Simulation summary

| compound | space group | case | method | result | experiment |
|---|---|---|---|---|---|
| ordered Mg0.5Zn0.5Se | R-3m, No. 166 | -3.6% biaxial strain in the (10-10) plane | HSE06 | calculated direct gap E_g,dir 1.558 eV | - |
| GaNaK2I4 | P2/m, No. 10 | - | PET-OMat-S (machine-learned potential) | atomic volume 41.1 Å^3/atom | - |
| ordered Zn0.5Cd0.5SnP1.5As0.5 | P1, No. 1 | +2% biaxial strain in the (001) plane, other dimensions held | MACE-MPA-0 (machine-learned potential) | strain energy 8.237 meV per atom; mean in-plane stress (negative in compression) 2.469 GPa | - |
| La2ZnTiO6 | R-3 | - | MACE-MPA-0 (machine-learned potential) | atomic volume 12.6 Å^3/atom | La2ZnTiO6 (P21/c): volume 12.33 Å³/atom (diffraction) |